Calculated properties

PBE gives CaMgOS (Pmmm) a volume per atom of 19 Å3/atom.
PBEsol predicts that LiGaAsCl (I212121) (-2% biaxial strain in the (010) plane) has a volume per atom of 22 Å3/atom.
PBEsol gives cubic BaTiO3 (at 1.5 GPa) an electron band mass of 0.56 m0. Measurements on BaTiO3 (P4mm) find an electron mass of 6.5 m_e (n-type).
PBEsol gives HfTiNbN3 (P-3m1, #164) (uniaxial [0001] strain of -1.5%) a density of electronic states g(E) within roughly 0.4 eV on either side of the Fermi level of 0.393 states/eV per atom, an energy relative to the unstrained structure of 2.146 meV atom⁻¹ and a uniaxial tensile stress (negative in compression) of -4.513 GPa.
PBEsol gives MgAgAs-type HfNiSn (uniaxial [111] strain of -4.5%) (remark: doubtful: the gap is so narrow that the bands may be crossed or inverted) a calculated E_gap of 0.1 eV. Measurements on HfNiSn (F-43m) find a band gap of 0.49 eV (roughly, above 200 K, from the activation of conduction, on a single crystal).
PET-OMat-S+D3(BJ) (machine-learned potential) predicts that LiAlI4 (P-4m2, #115) has a ΔEf of -0.9 eV atom⁻¹.
r2SCAN+D3(BJ) predicts that TaPtSe4 (P2/m, #10) (in the TaPtS4 lattice) has a nearest-neighbor distance averaged over all atoms of 2.521 Å and a mean Se-site bond distance (CN = 3) of 2.535 Å.
rVV10 predicts that SnSi6Ge7 (R3, #146) (remark: doubtful: it includes the strain energy of another functional's geometry) has a ΔEf of 0.1 eV atom⁻¹.